Simulation summary

CuHg2BS4 (I-4) | ensemble Monte Carlo (on r2SCAN's valleys corrected by HSE06) | drift velocity of electrons at 100 kV/cm and 600 K: 0.84 10⁷ cm/s
Nb3Te2 (I4/mmm) | r2SCAN | shear modulus: 25 GPa | Young's modulus: 65 GPa
lithium metaborate (I4̄2d) | HSE06 | calculated least direct gap: 9.26 eV; vs measured: LiBO2 (P21/c): optical gap = 7.56 eV (vacuum-UV transmission cutoff)
Ca5VO6 (C2/m) | the spin-polarised Bethe-Salpeter equation (on G0W0's levels from HSE06) | energy of the lowest d-d exciton by the Bethe-Salpeter equation: 1.22 eV
LaCrPO₆ (Cc), temperature: 300, mass of: P, mass: 121.8 | Boltzmann equation in r2SCAN+U, with P's mass set to 121.8 | mean width of the phonons, as a share of their frequency, at 300 K by the Boltzmann equation in r2SCAN+U, with one element's mass changed: 2.75 % | share of the lattice thermal conductivity that is tunnelling between modes at 300 K by the Boltzmann equation in r2SCAN+U, with one element's mass changed: 12.71 % | share of the heat-carrying phonons' scattering that is by four-phonon collisions at 300 K by the Boltzmann equation in r2SCAN+U, with one element's mass changed: 4.7 % | free path beyond which half of the heat is carried at 300 K by the Boltzmann equation in r2SCAN+U, with one element's mass changed: 18.1 nm
BaPbSi₂O₆ (P2₁) | r2SCAN (remark: without LO-TO splitting) | highest zone-center phonon frequency: 1058 cm-1
Zn₂GaO₂N (Cmc2₁) | HSE06 | calculated least direct gap: 2.39 eV
vanadium monoxide (Pmmn), gap: HSE06, wavelength: 589, thickness: 500 | an independent-particle absorption spectrum (r2SCAN+U, shifted to HSE06's gap) | calculated height of the onset of absorption above the band gap: 0.63 eV | refractive index at 589 nm: 2.38 | birefringence at 589 nm: 0.116
Ba₂LaAgF₈(2 1 3) slab (I4/mmm) | r2SCAN | surface energy: 0.45 J/m2
Cu₂ZnSnSe₂S₂ (Fmm2) | r2SCAN | density: 5.17 g/cm³ | energy above competing phases: 21 meV/atom | cohesive energy: 3.45 eV/atom
Sc₂WC₂ (C2/c) | r2SCAN | density: 7.07 g/cm³ | energy above competing phases: -37 meV/atom | cohesive energy: 6.82 eV/atom | states at Fermi level: 0.39 per eV per atom
Cs₆BaCl₈ (Fm3̄m) | r2SCAN | volume: 45.6 Å³/atom
PbZrO4 (I41/a) | HSEsol | formation energy: -2.21 eV/atom
wolframite InTaO4 (P2/c) | HSE06 | formation energy: -2.45 eV/atom
Sm₃ZnO (Cmcm) | r2SCAN | phonon-limited resistivity at 300 K along the best direction in r2SCAN, with any correction for spin-orbit coupling: 84.65 μΩ cm
iron disilicide (Cmce) | DD-r2SCANH | excess of the least direct gap over the band gap by DD-r2SCANH: 0.07 eV
CaPtIn (Pnma) | Ziman's formula (on r2SCAN's electron-phonon coupling, with PBEsol's spin-orbit correction) | rise of the phonon-limited resistivity with temperature at 300 K in r2SCAN, with any correction for spin-orbit coupling: 0.348 % per K
Ti₂ReB₂ (P4/mbm) | r2SCAN | phonon-limited resistivity at 300 K: 11.4 μΩ cm
tetraindium triselenide (Pnnm) | an independent-particle absorption spectrum (r2SCAN, shifted to HSE06's gap) | calculated height of the onset of absorption above the band gap: 0.04 eV | birefringence at 589 nm: 0.594 | refractive index at 589 nm: 4.15
wurtzite GaN (P63mc) | r2SCAN | bulk modulus: 197 GPa; vs measured: bulk modulus = 180 GPa
nitrosyl bromide (P2₁/c) | r2SCAN, with a whole hole | cross-section at the first peak of the N K edge with a whole hole: 12.724 Mb | first peak of the N K edge with a whole hole: 400.89 eV | first inflection of the N K edge with a whole hole: 400.5 eV | tallest peak of the N K edge with a whole hole: 400.9 eV
LuPtSi₂ (Cmcm) | r2SCAN | spin polarisation of the current, negative for the minority spin: 0.00 % | lowest plasma frequency of any direction: 3.48 eV | highest plasma frequency of any direction: 5.62 eV | resistivity times mean free path: 16.8 10⁻¹⁶ Ω m² | resistivity times mean free path, along the best axis: 12.0 10⁻¹⁶ Ω m² | resistivity times mean free path, along the worst axis: 27.9 10⁻¹⁶ Ω m²
ZrNbO₄ (C2/m) | HSE06 | calculated band gap: 1.39 eV
CsLaZnTe₃ (Cmcm) | r2SCAN | formation energy: -1.38 eV/atom
Mn3WO6 (R-3) | r2SCAN+U | density: 6.18 g/cm³ | energy above competing phases: 14 meV/atom
La₂ZnNiO₆ (R3̄), gap: G0W0, wavelength: 365, period: 100, width: 30, height: 150 | r2SCAN+U with the gap of G0W0@r2SCAN, with independent particles | film's refractive index n at 365 nm: 1.95 | film's extinction coefficient k at 365 nm: 1.77
RhCu₄ (R3̄m) | r2SCAN | shear modulus: 71 GPa | Young's modulus: 189 GPa
LiPr2OsO6 (P21/c) | Boltzmann equation in r2SCAN (remark: without scattering by spins) | ratio of the best direction's lattice thermal conductivity to the worst's at 300 K by the Boltzmann equation in r2SCAN: 1.62 | lattice thermal conductivity in its worst direction at 300 K by the Boltzmann equation in r2SCAN: 2.81 W/(m K) | mean lattice thermal conductivity in r2SCAN at 300 K: 3.69 W/(m K)
NiPdTe (P4/nmm) | r2SCAN+rVV10 | plasma frequency along a: 5.60 eV | plasma frequency along b: 5.60 eV | plasma frequency along c: 4.19 eV | highest plasma frequency of any direction: 5.60 eV
magnesium selenite (R3̄) | HSE06 | calculated band gap: 5.61 eV
BiCuTe₂ (Pnma) | r2SCAN+rVV10 | net magnetic moment: 0.00 μB/atom
Cd₅OS₄ (Cmc2₁) | r2SCAN+rVV10 (remark: without LO-TO splitting) | highest zone-center phonon frequency: 430 cm-1